Simulation summary

[GW (G0W0@PBE)] Li2BiNbO6 [R3, No. 146], +1.5% uniaxial strain along [0001]: calculated bandgap = 2.6 eV
[DFT (PBEsol)] YScInN3 [P3m1, No. 156], +0.8% biaxial strain in the (10-10) plane: calculated bandgap = 1.0 eV
[PBE0+D3(BJ)-ATM] ordered Hg0.8Zn0.2S [R3m, No. 160]: calculated bandgap = 1.3 eV
[mBJ] tetragonal YOCl [P4/nmm]: calculated bandgap = 6.2 eV
[r2SCAN meta-GGA] WVC2 [Pmm2, No. 25], -0.75% biaxial strain in the (100) plane: calculated bandgap = 0.0 eV
[PBE+rVV10L] AlAsS4 [Cmmm, No. 65], on the lattice of AlVS4: calculated bandgap = 0.0 eV
[DFT (PBE)] Sc2TaNbN4 [P-6m2, No. 187], P-6m2 order with 40% unlike pairs: calculated bandgap = 0.0 eV
[HSE06@PBE] La2YLuO6 [Pm]: calculated bandgap = 5.3 eV
[DFT (PBE)] RuCoSi4 [R-3m], at 2 GPa: calculated bandgap = 0.0 eV
[LAK] LaMnSi2 [Cmcm, No. 63], +3.6% biaxial strain in the (100) plane: calculated bandgap = 0.0 eV
[PBE0] tetragonal SrTiO3 [I4/mcm], -2% biaxial strain in the (001) plane: calculated bandgap = 4.2 eV; vs measured: unstrained SrTiO3 (perovskite, I4/mcm): band gap 3.26 eV (single crystal, 3 K, optical absorption)
[DFT-LDA] ordered Mg0.5Zn0.5Se [R3m, No. 160]: calculated bandgap = 1.7 eV
[DFT (PBEsol)] ordered GaAs0.875P0.125 [P3m1, No. 156], -0.8% biaxial strain in the (0001) plane: calculated bandgap = 0.6 eV
[HSE06@PBE] 2H-tin(IV) sulfide: calculated bandgap = 2.1 eV; vs measured: band gap 2.2 eV (2H, indirect)
[PBE0] Ga3B2N5 [I-4m2, No. 119], +3% shear strain between [001] and [110]: calculated bandgap = 5.0 eV
[GW (G0W0@PBE)] zinc-blende aluminum arsenide [F-43m, No. 216]: calculated bandgap = 2.1 eV; vs measured: band gap 2.13 eV (zincblende, 300 K, indirect)
[HSE06 hybrid DFT] MgZnSi2O6 [R3, No. 146], -2.4% uniaxial strain along [11-20]: calculated bandgap = 6.7 eV
[PBE+D3(BJ)] NaGaSeTe [R3m, No. 160], on the lattice of InGaSeTe: calculated bandgap = 0.0 eV
[DFT (PBE)] sanmartinite (zinc tungstate), +4.5% shear strain between [100] and [010]: calculated bandgap = 2.9 eV
[GW (G0W0@PBE)] tetragonal lead titanium oxide: calculated bandgap = 3.6 eV
[HSE06 hybrid DFT] HfSnS2Se2, isolated sheet, on the lattice of TiSnS2Se2: calculated bandgap = 0.0 eV
[HSE06 hybrid DFT] Janus SnSSe [P3m1], +3.6% uniaxial strain along [11-20], other dimensions held: calculated bandgap = 1.3 eV; vs measured: SnSSe (alloy, P-3m1): band gap 1.59 eV (nanostructure, diffuse reflectance)
[DFT (PBEsol)] ordered CdSe0.75Te0.25 [P3m1, No. 156], -3% uniaxial strain along [0001]: calculated bandgap = 0.2 eV
[PBE+SOC] orthorhombic Ag3Sn, +0.8% biaxial strain in the (010) plane: calculated bandgap = 0.0 eV; vs measured: unstrained Ag3Sn (Pmmn): band gap 0 eV (a metal, no gap)